First-principles data

With revPBE+D3(BJ), we obtain for Li9Ge4 (space group P63/mmc) a computed bandgap energy of 0.0 eV.
With PBE, we obtain for NiPt (space group P3m1) (-1.6% (11-20) biaxial strain) a magnetic moment of 0.5 μB/atom. In the lab, unstrained Ni0.5Pt0.5 (alloy, Fm-3m) shows a saturation moment per atom of 0.22 μB (average moment per atom).
With PBE, we obtain for TaAs (space group P-6m2) a lowest zone-center optical phonon frequency (negative if imaginary) of 237.9 cm-1.
Calculations on HfVS4 (space group R-3m) with PBE (remark: doubtful: it includes the strain energy of another functional's geometry) yield a ΔEf of -0.8 eV per atom.
Calculations on TaV2MoSe6 (space group R3) with PBE (remark: doubtful) yield a ΔEf of -0.6 eV per atom.
With LDA, we obtain for S (space group Pmma) a bulk elastic modulus of 61 GPa. Experiment gives S (Fddd) a bulk modulus of 7.61 GPa (298 K).
Calculations on MgPd6Au (space group P4/mmm) with SevenNet-0 (machine-learned potential) yield a ΔEf of -0.3 eV per atom.
Calculations on ordered Mg0.5Cd0.5 (space group Pm-3m) with LDA yield a computed bandgap energy of 0.0 eV.